First-principles data

Crystal & Symmetry & Case & Theory & Remark & Result & measured \\
\hline
CrTiCN & Cm & -1.5% biaxial strain in the (001) plane & DFT (LDA) & - & calculated band gap 0.00 eV & - \\
Ba$_{2}$AgSb & Fm-3m & +1.12% shear strain between [110] and [001] & DFT (PBE) & doubtful: the k-points may have missed a band edge, or a crossing of bands & calculated smallest direct gap 0.600 eV & - \\
zinc-blende vanadium nitride & - & - & DFT (PBE) & not the ground state & magnetic moment 0.38 μB per atom & - \\
Pt$_{3}$PdGeSi$_{3}$ & Pm & - & DFT (r2SCAN) & - & mean atomic volume 15.4 Å³/atom & - \\
HfZrSi$_{2}$O$_{8}$ & I-4m2 & - & PET-MAD-S 1.6 (machine-learned potential) & - & mean atomic volume 10.9 Å³/atom & - \\
MnP-type chromium phosphide & - & +0.75% biaxial strain in the (001) plane & LDA (VWN) & - & DOS near E$_{F}$ (about ±0.2 eV) 0.826 states/eV per atom & - \\
PbSrZr$_{2}$O$_{6}$ & Fm-3m & - & SevenNet-0 (machine-learned potential) & - & incompressibility 159 GPa & - \\
Ti$_{8}$C$_{5}$ & R-3m & -3.6% biaxial strain in the (0001) plane, other dimensions held & PET-OMat-S (machine-learned potential) & - & E(ε) − E(0) 47.38 meV/atom; mean in-plane stress σ$_{∥}$ (positive = tensile) -18.27 GPa & - \\
CdHgCo$_{4}$O$_{8}$ & F-43m & - & revPBE & - & electron effective mass m* 0.81 m_0 & - \\
WC-type tantalum nitride & - & +1% biaxial strain in the (0001) plane & DFT (PBEsol) & without LO-TO splitting & highest phonon wavenumber at q = 0 (without LO–TO splitting) 542 1/cm & - \\
HfZr$_{5}$N$_{6}$ & C2/m & +1.5% shear strain between [010] and [001] & DFT (PBEsol) & - & calculated band gap 0.00 eV & - \\
Cs2MnS2 & Ibam & -0.75% uniaxial strain along [001] & DFT (PBEsol) & - & mean atomic volume 31.6 Å³/atom & unstrained Cs2MnS2 (Ibam): volume = 33.54 Å³/atom (diffraction) \\
ZrSnS4 & P2/m & at 0.5 GPa & PBE+D3(BJ) & - & lowest ω$_{opt}$(Γ) (< 0 if imaginary) 41.47 1/cm & - \\
Ti & P6/mmm & -0.8% biaxial strain in the (11-20) plane & DFT (PBE) & - & mean atomic volume 17.0 Å³/atom & unstrained Ti (P63/mmc): volume = 17.64 Å³/atom (diffraction) \\
Pt$_{2}$Ni$_{2}$SiGe$_{3}$ & Pm & - & revTPSS & - & ΔH$_{f}$ -0.50 eV atom⁻¹ & - \\
Cs$_{2}$AgCrCl$_{6}$ & P-3m1 & -2% uniaxial strain along [11-20] & DFT (LDA) & - & magnetic moment 0.30 μB per atom & - \\